Simulation summary

Formula & Symmetry & System & Functional & Result & measured \\
\hline
orthorhombic MnAl6 & - & shear strain of +2.4% between the [001] and [100] directions & HSE & calculated band gap 0.00 eV & unstrained MnAl6 (Cmcm): band gap = 0 eV (metallic, no gap) \\
Ca3WO6 & P21/c & +1.2% uniaxial strain along [100] & GGA-PBEsol & calculated band gap 3.14 eV & unstrained Ca3WO6 (P21/c): band gap = 3.6 eV (powder, diffuse reflectance) \\
Na2PdCl6 & R-3 & - & r2SCAN+D3(BJ) & bulk modulus 21 GPa & - \\
Ti4CuNi & P4/mmm, tetragonal & P = 2 GPa & mBEEF & density of states within about 0.2 eV of the Fermi level 0.629 states/eV per atom & - \\